Calculated properties

Q: What does SevenNet-l3i5+D3(BJ) (machine-learned potential) give for Hf2SiGeO8 [C222]?
A: The lowest optical phonon at the zone centre (negative if imaginary) is 70.09 cm⁻¹.

Q: What does r2SCAN+rVV10 give for CuV2Te4 [C2/m]?
A: The theoretical band gap is 0.00 eV.

Q: What does MACE-MPA-0 (machine-learned potential) give for Ba4SnSiO8 [Pm]?
A: The lowest optical phonon at the zone centre (negative if imaginary) is -31.50 cm⁻¹.

Q: What does DD-RSH-CAM give for Ga2Sc2BN5 [Imm2]?
A: The theoretical band gap is 3.49 eV.

Task: estimate the r2SCAN result for orthorhombic lanthanum yttriate [Pnma] ((001) in-plane biaxial strain of +2.4%) (remark: without LO-TO splitting).
Answer: top optical phonon 592 cm⁻¹

Q: What does HSE12s+SOC give for Hf2InN [P63/mmc]?
A: The density of states within about 0.2 eV of the Fermi level is 0.330 states/eV per atom.

Task: estimate the LDA result for VRu [P4/mmm].
Answer: energy of formation -0.21 eV per atom

Task: estimate the r2SCAN result for Ti2CuPtGa2 [P-6m2].
Answer: resistivity times mean free path, ρλ (along c) 4.710 10⁻¹⁶ Ω m²

Q: What does LDA give for In2AlGaSe4 [Cm]?
A: The volume is 24.9 Å³ per atom.

Q: What does PBEsol give for Pd5Co [P4/mmm] (at the lattice parameters of Rh5Co)?
A: The mean distance to the nearest neighbour is 2.588 Å and the mean distance from the Pd site to its 12 nearest neighbours is 2.658 Å.

Task: estimate the r2SCAN result for ilmenite CdSnO3 [R-3] (+1.2% biaxial strain in the (10-10) plane).
Answer: lowest optical phonon at the zone centre (negative if imaginary) 104.7 cm⁻¹, mean electronic relative permittivity 4.356 and long-wavelength refractive index (mean over directions) 2.087

Task: estimate the HSE06 result for Cu3Si [Pm-3m] (on the lattice of Ni3Si).
Answer: density of states within about 0.2 eV of the Fermi level 0.190 states/eV per atom and mean Fermi velocity 13.06 10⁵ m/s

Task: estimate the HSE06 result for CsIrSe2 [P-3m1] (at the lattice parameters of CsIrS2).
Answer: lowest optical phonon at the zone centre (negative if imaginary) 69.97 cm⁻¹

Q: What does PBEsol give for silver selenogallate (AgGaSe2) [P-4m2] (+1.6% strain applied along the [110] axis)?
A: The volume is 24.4 Å³ per atom.
In the lab, unstrained AgGaSe2 (I-42d) shows a volume of 24.42 Å³/atom (diffraction).

Q: What does r2SCAN give for FeIr2 [P-3m1]?
A: The density of states within about 0.4 eV of the Fermi level is 0.909 states/eV per atom, the spin polarisation near the Fermi level is -6.26 % and the largest spin moment on one atom is 3.042 μB.

Q: What does r2SCAN+SOC give for Sn2Si3C3 [Pm]?
A: The volume is 15.2 Å³ per atom.